DFT results

compound & space group & case & measured & method & result \\
\hline
HgPbO3 & R-3 & - & - & DFT (PBEsol) & bulk modulus 105 GPa \\
TiCr$_4$Se$_8$ & P$\bar{3}$m1 & As$_{\mathrm{Se}}$ (4-fold site), 1 in 16 & - & DFT (r2SCAN) & substitution energy 1.35 eV \\
Co$_2$MnScC & P2/m & V$_{\mathrm{C}}^{×}$, 30-atom cell & - & HISS & density of states within about 0.4 eV of the Fermi level 0.139 states/eV per atom; spin polarisation near the Fermi level 10.93 %; net spin moment of the cell 34.69 μB; largest spin moment on one atom 3.461 μB \\
Li2TeS3 & P21/c & - & optical gap 1.95 eV (at an unstated temperature, from the optical absorption spectrum) & SG4 & calculated band gap 0.64 eV \\